Computed values

PET-OMat-S (machine-learned potential) run on In₆WO₁₂ (R3̄) finished: volume = 13 Å³ per atom [experiment: volume 12.19 Å³/atom (diffraction)]
OFR2 run on magnesium cyanamide (MgCN₂) (P6₃/mmc) finished: volume = 11 Å³ per atom
PET-MAD-S 1.6 (machine-learned potential) run on ZnIn6SiN8 (P-42m) finished: volume = 14 Å³ per atom
DFT (LDA) run on CuAu-ordered AlGaN2 (P-4m2) finished: volume = 11 Å³ per atom
DFT (r2SCAN) run on SrCa₂As₂ (P3̄m1) finished: volume = 31 Å³ per atom
DFT (r2SCAN) run on chalcopyrite CuGaTe2 (I-42d), -0.75% uniaxial strain along [001] finished: volume = 27 Å³ per atom
OFR2 run on CsSeO₄ (P1̄) (remark: doubtful: it relaxed to a cell whose proportions differ from the given one's by over 8%) finished: volume = 19 Å³ per atom
DFT (r2SCAN) run on PdAuZn (Cm) finished: volume = 15 Å³ per atom
DFT (r2SCAN) run on YZnIn₂ (C2/m) finished: volume = 22 Å³ per atom
hybrid DFT (HSE06) run on Mg₂Cd₃S₃Te₂ (R3m) finished: volume = 28 Å³ per atom
PET-MAD-S 1.6 (machine-learned potential) run on Ta₅Pt₃ (Cmmm) finished: volume = 17 Å³ per atom
MACE-MPA-0 (machine-learned potential) run on Li₂TaBiO₆ (R3), +0.5% (0001) biaxial strain finished: volume = 12 Å³ per atom